First-principles data

Formula & Symmetry & lab value & Functional & Result \\
\hline
Te$_6$Br$_2$Cl$_2$ & P$\bar{1}$ & - & r2SCAN+D4 & volume 35.4 Å³ per atom \\
RbAgCu2I4 & P2 & - & r2SCAN+rVV10 & density 4.93 g/cm³; energy above competing phases 46 meV/atom; cohesive energy 2.81 eV/atom \\
Ge$_2$OsS$_2$ & P2$_1$/c & - & HSE & computed band gap 0.84 eV \\
Al$_3$CuHf$_2$ & R$\bar{3}$m & - & r²SCAN & net magnetic moment 0.10 μB per atom \\
thallium bismuth disulfide & R$\bar{3}$m & volume 26.59 Å³/atom (295 K, diffraction) & HSE06+D3 & volume 25.8 Å³ per atom \\
barium metaantimonate & P$\bar{3}$1m & - & r²SCAN & electronic permittivity by r2SCAN 3.24 \\
MoBr3 & C2/m & - & rev-vdW-DF2 & net magnetic moment 0.00 μB per atom \\
LiAgO2 & C2/m & - & HSE & computed band gap 1.95 eV \\